We ran DFT (PBEsol) on CdZnSi in P-6m2, No. 187 and found that its density of states within about 0.2 eV of the Fermi level is 0.399 states/eV per atom.
We ran DFT (PBEsol) on L12 FeNi3 (uniaxial strain ∥ [111]: +0.5%) and found that its density of states within about 0.2 eV of the Fermi level is 0.710 states/eV per atom, its mean Fermi velocity is 3.371 10⁵ m/s, its spin polarisation near the Fermi level is -58.81 %, its largest spin moment on one atom is 2.866 μB, its energy relative to the unstrained cell is 0.266 meV/atom and its uniaxial stress, positive in tension is 1.846 GPa. When unstrained FeNi3 (Pm-3m) is measured, the ordered moment is 2.97 μB (for Fe, neutron diffraction).
When Sc2AlP3 in P-6m2 is calculated with optB88-vdW, the density of states within about 0.2 eV of the Fermi level is 0.177 states/eV per atom.
When ZnCuO2 in P4mm, No. 99 is calculated with DFT (LDA) (remark: doubtful), the density of states within about 0.2 eV of the Fermi level is 0.233 states/eV per atom.
When ordered Nb0.5Ta0.5Ag in Imm2, No. 44 (3 GPa) is calculated with DFT (PBEsol), the density of states within about 0.2 eV of the Fermi level is 0.632 states/eV per atom and the mean Fermi velocity is 4.234 10⁵ m/s.
When TaWMo2P4 in Amm2, No. 38 (+2% equibiaxial strain in (001)) is calculated with DFT (PBEsol), the density of states within about 0.2 eV of the Fermi level is 0.453 states/eV per atom, the energy relative to the unstrained cell is 16.26 meV/atom and the mean in-plane stress, positive in tension is 8.850 GPa.
We ran PBE+D3(BJ) on TaWS3Te in P3m1, No. 156 and found that its density of states within about 0.2 eV of the Fermi level is 0.426 states/eV per atom.
When GaAlP2N4 in Pmm2, No. 25 (using the GaAlB2N4 cell parameters) is calculated with PBE+D3(BJ), the density of states within about 0.2 eV of the Fermi level is 0.262 states/eV per atom.
We ran rSCAN on copper(II) sulfide (CuS) in Fm-3m, No. 225 and found that its density of states within about 0.2 eV of the Fermi level is 0.518 states/eV per atom and its mean Fermi velocity is 7.682 10⁵ m/s.
When A15 V3Sn in Pm-3n, No. 223 (+1.5% biaxial strain in (001), no Poisson relaxation) is calculated with DFT (r2SCAN), the density of states within about 0.2 eV of the Fermi level is 1.301 states/eV per atom.
When WSiC2 in P6_3mc, No. 186 (-2% equibiaxial strain in (0001)) is calculated with DFT (PBEsol), the density of states within about 0.2 eV of the Fermi level is 0.427 states/eV per atom and the mean in-plane stress, positive in tension is -10.67 GPa.
We ran DFT (LDA) on AuSbTe2 in R3m, No. 160 (-1% equibiaxial strain in (0001)) and found that its density of states within about 0.2 eV of the Fermi level is 0.556 states/eV per atom and its mean Fermi velocity is 8.733 10⁵ m/s.
When bcc indium (body-centred cubic before optimization) is calculated with DFT (r2SCAN), the density of states within about 0.2 eV of the Fermi level is 0.440 states/eV per atom, the mean Fermi velocity is 16.10 10⁵ m/s, the elastic constant C11 is 38.79 GPa, the elastic constant C12 is 45.07 GPa and the elastic constant C44 is 7.89 GPa.
We ran LDA (VWN) on WAs in I4_1md, No. 109 and found that its density of states within about 0.2 eV of the Fermi level is 0.635 states/eV per atom and its mean Fermi velocity is 4.053 10⁵ m/s.
When Zn3SeTe2 in P-3m1 is calculated with DFT (LDA), the density of states within about 0.2 eV of the Fermi level is 0.417 states/eV per atom.
We ran DFT (PBE) on zinc-blende niobium nitride in F-43m, No. 216 and found that its density of states within about 0.2 eV of the Fermi level is 0.704 states/eV per atom and its mean Fermi velocity is 3.628 10⁵ m/s.
When K2TaNbS6 in P4/mmm is calculated with DFT (PBEsol), the density of states within about 0.2 eV of the Fermi level is 0.349 states/eV per atom.
We ran DFT (r2SCAN) on RhIrAl2 in P4/mmm, No. 123 (using the RhCoAl2 cell parameters) and found that its density of states within about 0.2 eV of the Fermi level is 0.221 states/eV per atom and its mean Fermi velocity is 4.827 10⁵ m/s.
When Sr2HfMnO6 in P4/mmm, No. 123 (uniaxial strain ∥ [001]: -2%) is calculated with DFT (PBE) (remark: not the ground state; doubtful), the density of states within about 0.2 eV of the Fermi level is 0.164 states/eV per atom and the spin polarisation near the Fermi level is 83.71 %.
We ran r2SCAN+rVV10 on CdI2-type iron(II) bromide in P-3m1, No. 164 and found that its density of states within about 0.2 eV of the Fermi level is 0.813 states/eV per atom, its mean Fermi velocity is 1.574 10⁵ m/s, its spin polarisation near the Fermi level is -100 % and its largest spin moment on one atom is 3.577 μB. Measurements on it find an ordered moment of 4.2 μB (for Fe, 4.2 K).
When lithium zinc antimonide (LiZnSb) in P4/nmm, No. 129 is calculated with LAK (remark: doubtful), the density of states within about 0.2 eV of the Fermi level is 0.036 states/eV per atom.
When NaMoSO in R3m (+1% biaxial strain in the (0001) plane) is calculated with r2SCAN+D3(BJ)-ATM, the density of states within about 0.2 eV of the Fermi level is 0.402 states/eV per atom, the mean Fermi velocity is 4.672 10⁵ m/s, the energy relative to the unstrained cell is 1.816 meV/atom and the mean in-plane stress, positive in tension is 2.146 GPa.
When Mn2CoCuSb2 in R3m, No. 160 is calculated with DFT (PBE), the density of states within about 0.2 eV of the Fermi level is 0.286 states/eV per atom, the spin polarisation near the Fermi level is 96.12 % and the largest spin moment on one atom is 3.641 μB.
We ran DFT (PBE) on VZrCN in P4/mmm, No. 123 (remark: doubtful) and found that its density of states within about 0.2 eV of the Fermi level is 0.650 states/eV per atom and its mean Fermi velocity is 4.204 10⁵ m/s.
When zirconium monosulfide (ZrS) in P4/nmm, No. 129 is calculated with MS2, the density of states within about 0.2 eV of the Fermi level is 0.619 states/eV per atom and the mean Fermi velocity is 5.030 10⁵ m/s.
When Lu2AsBi in R-3m, No. 166 (using the Lu2PBi cell parameters) is calculated with PBE+D3, the density of states within about 0.2 eV of the Fermi level is 0.209 states/eV per atom and the mean Fermi velocity is 6.962 10⁵ m/s.
When InGa4As2Sb3 in R3m, No. 160 (+3% equibiaxial strain in (0001)) is calculated with PBE+D3 (remark: doubtful), the density of states within about 0.2 eV of the Fermi level is 0.040 states/eV per atom.
When HfWSe5 in I4mm is calculated with DFT (LDA), the density of states within about 0.2 eV of the Fermi level is 0.588 states/eV per atom.
We ran revPBE+D3(BJ) on LiIn in Pm-3m, No. 221 and found that its density of states within about 0.2 eV of the Fermi level is 0.283 states/eV per atom and its mean Fermi velocity is 12.66 10⁵ m/s.
When Pb2Cd2Se2TeS in P4/mmm is calculated with DFT (PBEsol), the density of states within about 0.2 eV of the Fermi level is 0.185 states/eV per atom.
When Ca2Pb3Sn3 in P-4m2, No. 115 (+1.5% equibiaxial strain in (001)) is calculated with r2SCAN+rVV10 (remark: doubtful), the density of states within about 0.2 eV of the Fermi level is 0.403 states/eV per atom.
When TlCrTe2 in P4/mmm, No. 123 is calculated with DFT (LDA), the density of states within about 0.2 eV of the Fermi level is 0.489 states/eV per atom, the mean Fermi velocity is 6.161 10⁵ m/s, the spin polarisation near the Fermi level is 21.56 % and the largest spin moment on one atom is 3.959 μB.